{"compound": "Si₃Ge₂Sn", "space_group": "I4̄m2", "system": "at a pressure of 2 GPa", "method": "GFN1-xTB (tight binding)", "V/N [Å³/atom]": 23.5}
{"compound": "BaInSb", "space_group": "Cmc21", "method": "PET-OMat-S+D3(BJ) (machine-learned potential)", "V/N [Å³/atom]": 37.2}
{"compound": "Ge₃C", "space_group": "P4̄m2", "method": "PET-OMAD-S (machine-learned potential)", "V/N [Å³/atom]": 16.8}
{"compound": "kotulskite (PdTe)", "space_group": "P6₃/mmc", "measured": "volume 21.17 Å³/atom (diffraction)", "method": "optB88-vdW", "V/N [Å³/atom]": 23.0}
{"compound": "ordered Ti₀.₂₅Zr₀.₇₅N", "space_group": "Pmmm", "method": "PET-MAD-S 1.6 (machine-learned potential)", "V/N [Å³/atom]": 11.6}
{"compound": "HfTiAg2", "space_group": "P4mm", "method": "r²SCAN+SOC", "V/N [Å³/atom]": 18.1}
{"compound": "CdCu₂O₃", "space_group": "Pmmn", "method": "DFT-HSE06", "V/N [Å³/atom]": 12.0}
{"compound": "KCl₃", "space_group": "R3̄m", "method": "DFT (LDA)", "V/N [Å³/atom]": 35.3}
{"compound": "Y2AgSn", "space_group": "P4/mmm", "method": "DFT-r2SCAN", "V/N [Å³/atom]": 25.3}
{"compound": "ScPdNi4", "space_group": "F-43m", "system": "+1.5% uniaxial strain along [110]", "method": "SG4", "V/N [Å³/atom]": 12.5}
{"compound": "CuAl2-type Fe₂B", "measured": "volume 9.24 Å³/atom (diffraction)", "method": "DFT-PBEsol", "V/N [Å³/atom]": 8.6}
{"compound": "Zn₃HgW₂O₈", "space_group": "P1", "system": "uniaxial strain ε = +1.2% along [001]", "method": "DFT-PBEsol", "V/N [Å³/atom]": 13.9}